DFT results

Y$_{4}$Sc$_{3}$ in I4/mmm, (100) slab, 8.5 Å film | DFT-HSE06 | electron work function: 3.14 eV
Ba$_{2}$Nb$_{5}$O$_{9}$ in P4/mmm, Ca substitutional on Ba, 1 in 4 | DFT-r2SCAN | lattice constant a: 4.170 Å | unit cell dimension c: 12.16 Å | mean dopant–neighbour distance over the 12 closest atoms: 2.891 Å | ΔV/V (per-atom volumes): -1.135 %
rhodium metal (Rh) in R$\bar{3}$m | DFT-r2SCAN | average DOS within approximately ±0.2 eV of the Fermi level: 1.481 states/eV per atom | Fermi-surface average of v$_{F}$: 4.116 10⁵ m/s
ZrTi$_{2}$Pt$_{9}$ in P4/mmm, neutral Pt vacancy defect (site 3 of 4), 24-atom cell | TM (remark: doubtful: the average over energy may be far from the value at the Fermi level itself, and can even change the other way) | average DOS within approximately ±0.4 eV of the Fermi level: 0.586 states/eV per atom
Li$_{3}$AgPb$_{4}$Te$_{4}$F$_{4}$ in I$\bar{4}$2m | HSE12 (remark: doubtful: it includes the strain energy of another functional's geometry) | formation energy referenced to the P4/nmm phases of AgPbTeF and LiPbTeF: -3.584 meV/atom
Ta$_{2}$RuCo$_{5}$ in Cmmm, Nb substitutional on Ta, 1 in 8 | OFR2 (remark: doubtful: it includes the strain energy of another functional's geometry) | substitution energy: 0.23 eV
copper aluminate spinel, Cl substitutional on O, 3.12% Cl | DFT-r2SCAN | net spin magnetization integrated over the cell: 7 Bohr magnetons
Mg$_{3}$Y$_{3}$Ir$_{2}$Zn in P31m | DFT-r2SCAN | average DOS within approximately ±0.4 eV of the Fermi level: 0.597 states/eV per atom
Hf$_{2}$FeIr$_{2}$CuGa$_{2}$ in P$\bar{4}$m2 | MACE-MPA-0 (machine-learned potential) | arithmetic mean of the Voigt and Reuss shear moduli: 43.47 GPa | Hill-averaged Young's modulus: 120.3 GPa | elastic constant C$_{11}$: 261.3 GPa | elastic constant C$_{12}$: 103.0 GPa | elastic constant C$_{13}$: 158.4 GPa | elastic constant C$_{33}$: 188.3 GPa
Sn$_{2}$Ge$_{3}$STe$_{4}$ in Cm, Li substitutional on Ge (6-fold site), 1 in 9 | DFT-r2SCAN | lattice constant a: 7.622 Å | length of lattice vector b: 21.05 Å | unit cell dimension c: 4.496 Å | mean dopant–neighbour distance over the 6 closest atoms: 3.101 Å | ΔV/V (per-atom volumes): -2.263 %
ordered InP$_{0.5}$Sb$_{0.5}$ in I$\bar{4}$2d | rMS-RPBEl (remark: doubtful: it includes the strain energy of another functional's geometry) | E$_{f}$: -0.13 eV per atom
YGaN$_{2}$ in P3m1 | TM | volume: 14.8 A^3/atom
Pt5Ni, (010) film, about 12 Å thick, with Cu for the outermost Pt | DFT-PBEsol | net spin moment: 0.20 μB per atom
MgTiPd$_{14}$ in P4/mmm, neutral Mg antisite on the Pd site (site 4 of 5), 32-atom cell | DFT-r2SCAN | average outward movement of the atoms coordinating the defect site: 0.009 Å | largest displacement magnitude among host-lattice atoms: 0.153 Å
In$_{4}$GaP$_{4}$As in Imm2, (100) slab, 4.1 Å film | r2SCAN+D3(BJ) | ionization energy: 5.33 eV
BaZn in Pm-3m | PET-OMat-S (machine-learned potential) | volume: 35.1 A^3/atom
Sr$_{3}$GaSb$_{3}$ in P2$_{1}$/c | DFT-r2SCAN | lattice constant a: 11.80 Å | length of lattice vector b: 14.59 Å | unit cell dimension c: 13.55 Å | β (conventional cell): 125.0 degrees [observed: b = 14.509 Å (diffraction, on the paper's own axes)]
ZrF4, sheet | optB88-vdW | E$_{vac}$ − E$_{CBM}$: 4.26 eV
LiSrCuF6 in P312, neutral F vacancy, 27-atom cell, from the pure elements | DFT-HSE06 | formation enthalpy: 1.59 eV
CaYO$_{4}$ in Cm, (010) slab, 5.6 Å film | DFT-PBEsol | average DOS within approximately ±0.2 eV of the Fermi level: 1.136 states/eV per atom
dimanganese arsenide (Mn$_{2}$As), (110) slab, about 8 Å thick | optPBE-vdW (remark: doubtful) | net spin moment: 0.29 μB per atom
MnNi$_{5}$Zn$_{6}$ in Immm | DFT-HSE06 (remark: doubtful: it includes the strain energy of another functional's geometry) | E$_{f}$: -0.20 eV per atom
Ca$_{2}$SnS$_{4}$ in Ama2, neutral Sn vacancy defect, 28-atom cell | DFT-HSE06 | calculated widest band gap in the vicinity of the Fermi level: 2.221 eV | calculated HOMO-LUMO gap: 2.221 eV [observed: undoped Ca2SnS4 (orthorhombic): band gap = 2.32 eV]
monoclinic indium niobate, Cd substitutional on In, 1 in 4 | DFT-PBEsol | calculated widest band gap in the vicinity of the Fermi level: 3.223 eV | calculated HOMO-LUMO gap: 0.000 eV